First-principles data

formula	space group	system	method	remark	result	experimental value
InAgMgSe$_{3}$(010) surface	Cm, #8	film thickness 8.5 Å	PBEsol	-	theoretical E$_{gap}$ 1.4 eV	-
Li$_{2}$RbF$_{3}$(100) surface	I4/mmm, #139	film thickness 9.6 Å	WC	doubtful: it includes the strain energy of another functional's geometry	surface energy per unit area 0.4 J/m2	-
ScBiO4	P2/c	-	HSE06	-	a 4.881 Å; lattice parameter b 5.790 Å; c lattice constant 5.306 Å; ρ$_{calc}$ 7.043 g/cc; mean NN distance 2.065 Å; cell angle beta (conventional cell) 91.42 °	-
Al$_{4}$AgNi$_{2}$Co	P4/mmm, #123	neutral vacancy on the Ag sublattice, 32-atom supercell	r2SCAN	-	density of states N(E) averaged over approximately E$_{F}$ ± 0.4 eV 0.337 states/eV per atom; degree of spin polarisation around E$_{F}$ -11.60 %; maximum site-projected spin moment 1.146 μB	-
Zr2ZnAl	Amm2	(010) surface, 10.1 Å film	LDA	-	workfunction 3.6 eV	-
cinnabar-type HgTe	-	Co-on-Hg substitution, 1 of 12 replaced	BEEF-vdW	-	theoretical largest energy gap near the Fermi level 0.294 eV; theoretical E$_{LUMO}$ − E$_{HOMO}$ 0.294 eV	undoped HgTe (phase not stated): band gap 0.0 eV (zero-gap material)
Sr2Bi2O2Se3	C2/m	(010) surface, 4.1 Å film	rev-vdW-DF2	-	electron affinity 3.0 eV	-
Bi$_{2}$KRbO$_{4}$(100) surface	C2, #5	film thickness 9.8 Å	HISS+SOC	-	theoretical minimum direct band gap 3.505 eV	-
Al$_{5}$NiCo$_{4}$(110) surface	P4/mmm, #123	film thickness 4.0 Å	HSEsol	-	workfunction 4.7 eV	-
D03 Fe$_{3}$Ge	-	-	LDA (VWN)	-	density of states N(E) averaged over approximately E$_{F}$ ± 0.4 eV 0.980 states/eV per atom; degree of spin polarisation around E$_{F}$ 4.37 %; maximum site-projected spin moment 2.506 μB	Fe3Ge (Pm-3m): ordered moment 2.2 μB (for Fe, by magnetisation measurements)
ordered Cd$_{0.25}$Hg$_{0.75}$Te	P$\bar{4}$m2, #115	neutral vacancy on the Te sublattice (next to 2 Cd and 2 Hg), 32-atom host supercell, chemical potentials taken from the elemental phases	r2SCAN+D4	-	formation energy E$_{f}$ 2.3 eV	-
Ga$_{2}$ZnS$_{2}$Te$_{2}$	P1, #1	-	HSE06	-	electron effective mass 0.19 mₑ	-
Ca2InGaN2	P4mm	neutral Ga-on-N antisite (next to 1 Ga), 24-atom cell	LDA	-	density of states N(E) averaged over approximately E$_{F}$ ± 0.4 eV 0.235 states/eV per atom	-
NbWS3Te	Pmm2	-	optPBE-vdW	-	density of states N(E) averaged over approximately E$_{F}$ ± 0.4 eV 0.475 states/eV per atom	-
Ag$_{3}$Zr$_{2}$(110) surface	I4/mmm, #139	film thickness 4.7 Å	r2SCAN	-	workfunction 3.9 eV	-
W5S7Se3	Cm	sheet, 2 layers	r2SCAN+D3(BJ)	-	mean NN distance 2.426 Å; thickness between the outermost atoms 9.814 Å; average spacing between neighboring layers 6.348 Å	-